gamma-molybdenum monocarbide, under 3 GPa pressure; PBE; V/N 10 Å³/atom
antimony in P4/mmm, #123; PBEsol; V/N 29 Å³/atom; vs measured: Sb (R-3m): volume = 30.20 Å³/atom (diffraction)
Ta5TiC6 in Cmmm, +1.5% uniaxial strain along [100]; PBEsol; V/N 11 Å³/atom
MnCo2Ni in P4/mmm, #123; PBEsol; V/N 10 Å³/atom